Calculated properties

Compound & Symmetry & Case & Theory & Remark & Calculated minimum direct band gap [eV] & experimental value \\
\hline
Sb2Te3 & - & sheet, -1% biaxial strain in its plane & HSE06@PBE & - & 1.271 & - \\
hexagonal Sn$_6$SiO$_8$ & P6$_3$mc & - & PBE & - & 1.658 & - \\
rhombohedral Mg$_3$Al$_2$O$_6$ & R3m & - & PBE+D3 & - & 3.696 & - \\
rhombohedral MgInAlO$_4$ & R3m & - & r2SCAN0 & - & 5.657 & - \\
YAl3N4 & Pm-3m & on the lattice of YSc3N4 & LDA & - & 0.344 & - \\
yttrium chloride & - & 2D sheet & PBE0@PBE & - & 7.538 & - \\
pyrochlore ytterbium titanate & - & +1.5% biaxial strain parallel to (001) & PBEsol & 4f levels left out & 2.425 & - \\
1T-HfSe2 & P-3m1 & -0.8% biaxial strain in the (0001) plane & GW (G0W0@PBE) & - & 2.042 & unstrained HfSe2 (1T, P-3m1): smallest direct gap 2.02 eV (reflectivity) \\
triclinic Si$_2$GeN$_4$ & P1 & uniaxial strain ε = -0.5% along [010] & r2SCAN & - & 4.432 & - \\
orthorhombic ordered Hf$_{0.75}$Zr$_{0.25}$O$_2$ & Amm2 & +0.8% biaxial strain parallel to (001) & r2SCAN & - & 4.904 & - \\
α-quartz-type aluminum phosphate & - & +1.6% biaxial strain parallel to (0001) & PBE0@PBE & - & 8.399 & - \\
monoclinic ordered Ge$_{0.375}$Si$_{0.625}$ & Cm & - & HSE06 & - & 1.358 & - \\